* Pb5CdS3Se3 (Pmm2), neutral Li interstitial, 24-atom cell, from the pure elements: DFT-r2SCAN ΔE$_f$ -0.14 eV
* double perovskite Bi$_2$MnNiO$_6$ (P2$_1$/c): r2SCAN+rVV10 largest atomic spin magnetic moment 2.741 Bohr magnetons
* MnSiSr (100) surface (P4/nmm), 5.9 Å thick layer: DFT-HSE06 calculated energy gap 0.00 eV
* Ba$_3$O$_9$W$_2$ (R$\bar{3}$m), substitutional Ca impurity at the Ba site (site 1 of 2), 1 out of 12: DFT-HSE06 lattice parameter a 5.700 Å, unit-cell parameter c 20.94 Å, mean dopant–neighbour distance over the 12 closest atoms 2.758 Å, volume change per atom -1.044 %
* Ag2CdGeS4 (Pmn21): DFT-HSE06 calculated energy gap 1.82 eV; vs measured: Ag2CdGeS4 (orthorhombic): band gap 2.32 eV
* WAs2 (C2/m), Hf substituting for W, 1 in 12: TM (remark: doubtful: it includes the strain energy of another functional's geometry) energy of substitution -1.84 eV
* CaPdSi (P2$_1$/c), substitutional Pt impurity at the Pd site, 1 out of 8: DFT-r2SCAN lattice parameter a 5.904 Å, length of lattice vector b 5.778 Å, unit-cell parameter c 7.745 Å, mean dopant–neighbour distance over the 3 closest atoms 2.405 Å, volume change per atom 0.157 %
* strontium orthostannate (Sr$_2$SnO$_4$) (P4$_2$/ncm), substitutional Au impurity at the Sn site, 1 out of 4: DFT-HSE06 (remark: doubtful) calculated width of the largest electronic gap close to E$_F$ 0.951 eV, calculated gap between the highest occupied and lowest unoccupied levels 0.951 eV, cell spin magnetic moment 1 Bohr magnetons; vs measured: undoped Sr2SnO4 (Cmce): optical gap 4.6 eV (roughly, at an unstated temperature, by optical absorption)
* NiPt$_4$Sc (Cmmm): MACE-MPA-0 (machine-learned potential) (remark: doubtful: the cell and its end members may not have kept one structure) mixing enthalpy with respect to P6/mmm ScNi$_5$ and P6/mmm ScPt$_5$ -68.17 meV/atom
* CaMgGe (Pnma), (001) surface, 12.4 Å film: DFT-r2SCAN ionization potential 2.58 eV
* Ag$_3$Cd$_2$Pd$_3$ (Fmmm): DFT-r2SCAN (remark: doubtful: the cell and its end members may not have kept one structure) mixing enthalpy with respect to Pm$\bar{3}$m Ag$_3$Cd and Pm$\bar{3}$m Pd$_3$Cd -90.99 meV/atom
* Ag$_3$I$_4$Li (I$\bar{4}$2m), neutral I self-interstitial, 32-atom simulation cell, with respect to the elemental phases: DFT-PBEsol (remark: doubtful) ΔE$_f$ 0.92 eV
* Sr2Ag2ZrS5 (C2/m): optB88-vdW harmonic mean of the directional hole effective masses 0.524 m₀
* EuPdP (P63/mmc), (11-20) surface, 4.1 Å film: DFT-r2SCAN (remark: doubtful) N(E) within ~0.2 eV of E$_F$ 1.500 states/eV per atom
* L12 FePd$_3$, substitutional Al impurity at the Fe site, 1 out of 8: DFT-PBEsol N(E) within ~0.4 eV of E$_F$ 0.956 states/eV per atom, spin polarization near the Fermi level -40.64 %, cell spin magnetic moment 30 Bohr magnetons, largest atomic spin magnetic moment 3.318 Bohr magnetons
* GaSc$_5$Te$_4$ (I4/m): r2SCAN+SOC (remark: doubtful: it includes the strain energy of another functional's geometry) formation energy per atom -1.21 eV atom⁻¹
* Bi$_4$SY$_5$ (I4/m): DFT-PBEsol wavenumber of the lowest-lying optical phonon at the Brillouin zone centre (negative if imaginary) 36.68 cm⁻¹
* W3Cr (Fm-3m), Ni substituting for Cr, 1 in 8: DFT-PBEsol N(E) within ~0.4 eV of E$_F$ 0.629 states/eV per atom
* Ag5ZnSb (P4/mmm): DFT-HSE06 N(E) within ~0.4 eV of E$_F$ 0.305 states/eV per atom
* VW (100) surface (Cmmm), 10.7 Å thick layer: r2SCAN+D3(BJ)-ATM (remark: doubtful: it includes the strain energy of another functional's geometry) surface energy σ 3.80 J/m^2
* Li2SeI6 (R-3): MS0 (remark: doubtful: it includes the strain energy of another functional's geometry) formation energy per atom -0.66 eV atom⁻¹
* CdPb$_2$SnTe$_4$ (P2/m): DFT-HSE06 formation energy per atom -0.39 eV atom⁻¹
* Al$_2$As$_5$Ga$_4$P (Pm), neutral Ga vacancy defect (site 2 of 4), 24-atom simulation cell, with respect to the elemental phases: DFT-r2SCAN (remark: doubtful) ΔE$_f$ 4.23 eV
* C$_3$Ca$_3$Cl$_2$ (Cmcm), substitutional B impurity at the C site (4-fold site), x_B = 8.33%: DFT (LDA) (remark: doubtful) cell spin magnetic moment 0.000 Bohr magnetons, largest atomic spin magnetic moment 0.000 Bohr magnetons
* ordered MoS$_{1.5}$Te$_{0.5}$ (Pmm2), substitutional Fe impurity at the Mo site (site 4 of 4), 1 out of 8: r2SCAN+rVV10 lattice parameter a 3.273 Å, length of lattice vector b 12.97 Å, unit-cell parameter c 5.635 Å, mean dopant–neighbour distance over the 6 closest atoms 2.374 Å, volume change per atom -0.662 %
* C$_2$GaMn$_4$Zn (P$\bar{6}$m2), neutral Mn on the Ga site, 32-atom simulation cell, with respect to the elemental phases: DFT-HSE06 (remark: doubtful: it includes the strain energy of another functional's geometry) ΔE$_f$ 0.56 eV
* LaAuSi (P-6m2), (11-20) surface, 10.8 Å film: MS1 calculated energy gap 0.00 eV
* chalcopyrite magnesium germanium phosphide, substitutional Pt impurity at the Mg site, 1 out of 8: DFT-r2SCAN energy of substitution 1.25 eV
* CsAuF6 (R-3): PET-MAD-S 1.6+D3(BJ) (machine-learned potential) atomic volume 17.3 Å³/atom
* AsGa$_3$NSb (010) surface (Cm), 3.8 Å thick layer: PET-OMAD-S (machine-learned potential) surface energy σ 0.39 J/m^2
* GeNiZr half-Heusler (110) surface, 8.2 Å thick layer: DFT-r2SCAN ionization potential 3.86 eV
* vanadyl molybdate (VMoO$_5$) (P4/n): DFT-PBEsol N(E) within ~0.4 eV of E$_F$ 0.289 states/eV per atom, spin polarization near the Fermi level 11.08 %, largest atomic spin magnetic moment 0.180 Bohr magnetons; vs measured: ordered moment 0.41 μB (for V, 2 K, neutron powder diffraction)